DFT results

r²SCAN gives CuNiO3 (R-3) a formation energy of -0.8 eV/atom. r²SCAN gives Zn6S5 (I-4m2, tetragonal) a formation energy of -0.8 eV/atom. r2SCAN+rVV10 gives LaCoC (Cmcm, orthorhombic) a formation energy of -0.1 eV/atom. r²SCAN predicts that SrRh (P63/mmc, hexagonal) has a formation energy of -0.2 eV/atom. r²SCAN gives Os2AgGaAl2 (P4mm) a formation energy of -0.2 eV/atom. r²SCAN gives Li2PtAs (F-43m, cubic) a formation energy of -0.7 eV/atom. r²SCAN predicts that Ba2ZnAsN (P-1, triclinic) has a formation energy of -0.9 eV/atom. r²SCAN gives Ba2HfTiO6 (Fm-3m, cubic) a formation energy of -3.5 eV/atom. r2SCAN+rVV10 gives AgCuI2 (P-4m2, tetragonal) a formation energy of -0.2 eV/atom. r²SCAN predicts that Zr2Ga6H (Amm2, orthorhombic) has a formation energy of -0.4 eV/atom. r2SCAN+rVV10 predicts that BiZnO2Cl (P21/m, monoclinic) has a formation energy of -1.5 eV/atom. When ThRh (Cmcm) is measured, the formation enthalpy is -232.6 kJ/mol (orthorhombic, 298 K). r²SCAN predicts that ThRh (Cmcm, orthorhombic) has a formation energy of -1.0 eV/atom. r2SCAN+rVV10 predicts that Ca2P2S6 (P21/c, monoclinic) has a formation energy of -1.3 eV/atom. r²SCAN gives YSiBr (P4/nmm) a formation energy of -1.3 eV/atom. PBE gives Ni2ZrAl (Fm-3m, cubic) a formation energy of -0.6 eV/atom. optB86b-vdW gives Tl3GaS3 (C2/c) a formation energy of -0.5 eV/atom. r2SCAN+rVV10 gives NaPd3H2 (Cmmm, orthorhombic) a formation energy of -0.2 eV/atom. r²SCAN gives La2MgAl2S7 (P-421m, tetragonal) a formation energy of -1.8 eV/atom. r²SCAN predicts that KAu5 (P6/mmm) has a formation energy of -0.2 eV/atom. r2SCAN+rVV10 gives CsSnBr2Cl (Pnma, orthorhombic) a formation energy of -1.5 eV/atom. r²SCAN predicts that TbRe4Si2 (Cmmm, orthorhombic) has a formation energy of -0.5 eV/atom. HSE06+D3 predicts that GaAlSe2 (P-3m1, trigonal) has a formation energy of -0.7 eV/atom. r2SCAN+rVV10 predicts that CeB2C (R-3m, rhombohedral) has a formation energy of -0.6 eV/atom. r²SCAN predicts that TaNb4Te2S2 (Cm, monoclinic) has a formation energy of -0.7 eV/atom. r2SCAN+rVV10 predicts that K2BeZnP2 (Pmmn, orthorhombic) has a formation energy of -0.6 eV/atom. r2SCAN+rVV10 gives antimonyl bromide (P4/nmm, tetragonal) a formation energy of -1.1 eV/atom. r²SCAN gives Hf2IrGa8 (P4/mmm) a formation energy of -0.4 eV/atom. r2SCAN+rVV10 predicts that PbPtO2 (Imma, orthorhombic) has a formation energy of -0.9 eV/atom. Experimentally, ScH2 (Fm-3m) has a formation enthalpy of -200.4 kJ/mol, or -0.6923 eV/atom (CaF2 type, 298 K). r²SCAN predicts that fcc scandium(II) hydride has a formation energy of -0.7 eV/atom. r2SCAN+rVV10 predicts that BaAg4S3 (P-1, triclinic) has a formation energy of -0.7 eV/atom. r2SCAN+rVV10 gives thorium monoselenide (Fm-3m, cubic) a formation energy of -1.7 eV/atom. As measured, Pd3Pb (Pm-3m) has a formation enthalpy of -118.4 kJ/mol (high-temperature direct synthesis calorimetry). r²SCAN gives zvyagintsevite (Pd3Pb) a formation energy of -0.3 eV/atom.